{"formula": "orthorhombic Hf2WTiO8 (hafnium tungsten titanium oxide)", "sg": "Cmm2", "xc": "PET-OMat-S (machine-learned potential)", "average volume per atom [Å^3/atom]": 12.1}
{"formula": "orthorhombic WTi3Si4 (tungsten titanium silicide)", "sg": "Pmm2", "case": "(010)-plane biaxial strain: +1%", "xc": "DFT-PBEsol", "unit-cell parameter a [Å]": 3.001, "lattice parameter b [Å]": 8.064, "cell parameter along the c axis [Å]": 4.863, "theoretical density [g/cm3]": 6.205, "avg. NN distance r_NN [Å]": 2.608, "minimum first-shell coordination distance d_min of Si [Å]": 2.588}
{"formula": "MnP-type NiSi", "sg": "Pnma", "xc": "DFT-PBE", "unit-cell parameter a [Å]": 5.198, "lattice parameter b [Å]": 3.338, "cell parameter along the c axis [Å]": 5.637, "theoretical density [g/cm3]": 5.893, "avg. NN distance r_NN [Å]": 2.288, "minimum first-shell coordination distance d_min of Ni [Å]": 2.288, "lab value": "a = 5.18, b = 3.34, c = 5.62 Å (diffraction, on the paper's own axes), density = 5.93 g/cm³"}
{"formula": "rhombohedral Sc4YN5 (scandium yttrium nitride)", "sg": "R-3m", "xc": "DFT (LDA)", "remark": "doubtful: it includes the strain energy of another functional's geometry", "formation enthalpy [eV per atom]": -2.31}
{"formula": "Ru4PtNi3", "sg": "P4/mmm", "xc": "PET-OMat-S (machine-learned potential)", "elastic stiffness coefficient c44 [GPa]": 167.9, "polycrystalline Poisson's ratio ν (Hill average)": 0.302, "polycrystalline P-wave velocity [km s⁻¹]": 5.666, "shear sound speed (polycrystalline) [km s⁻¹]": 3.016, "elastic Debye temperature θ_D [K]": 427.3}
{"formula": "cryolite-type sodium hexafluoroscandate", "case": "(001)-plane biaxial strain: -2%", "xc": "DFT-r2SCAN", "calculated lowest direct band-gap energy E_dir [eV]": 8.010}
{"formula": "vanadium disulfide", "case": "nanosheet, with the lattice vectors of VSe2", "xc": "DFT-r2SCAN", "remark": "doubtful", "DOS within ~0.2 eV of E_F [states/eV per atom]": 0.391}
{"formula": "antimony(III) telluride", "case": "nanosheet, biaxially strained in plane by +1.5%", "xc": "DFT-HSE06", "calculated VBM–CBM gap [eV]": 0.89}
{"formula": "high tridymite (silicon dioxide)", "case": "+1.6% biaxial strain in (10-10), no Poisson relaxation", "xc": "DFT (LDA)", "calculated VBM–CBM gap [eV]": 6.12, "lab value": "unstrained SiO2 (amorphous, fused silica): band gap = 9.0 eV (298 K)"}
{"formula": "tetragonal intermetallic TiCu", "sg": "P4/nmm", "case": "(001)-plane biaxial strain: -3%", "xc": "PET-MAD-S 1.6 (machine-learned potential)", "energy relative to the unstrained structure [meV per atom]": 13.79, "half-trace of the in-plane stress tensor (compression negative) [GPa]": -4.903}
{"formula": "hexagonal Fe6Ge3LuSi3", "sg": "P-6m2", "case": "uniaxial strain ∥ [0001]: +2.4%, transverse dimensions constant", "xc": "DFT-PBE", "net spin moment [Bohr magnetons per atom]": 0.61}
{"formula": "hexagonal BCSi4Ti12", "sg": "P-62m", "case": "(0001)-plane biaxial strain: -0.8%", "xc": "DFT-PBE", "average volume per atom [Å^3/atom]": 14.3}
{"formula": "cubic PbLaNi2S6 (lead lanthanum nickel sulfide)", "sg": "Fm-3m", "xc": "DFT-PBE", "bulk modulus B_0 [GPa]": 88}
{"formula": "Li2CrGeO5", "sg": "Pmn21", "xc": "DFT-r2SCAN", "largest on-site spin moment [μ_B]": 2.000}
{"formula": "monoclinic gallium niobate", "sg": "P21/c", "xc": "DFT-r2SCAN", "calculated VBM–CBM gap [eV]": 2.33}
{"formula": "orthorhombic C2Ge2HfSi3", "sg": "Cmm2", "xc": "PET-MAD-S 1.6 (machine-learned potential)", "average volume per atom [Å^3/atom]": 16.0}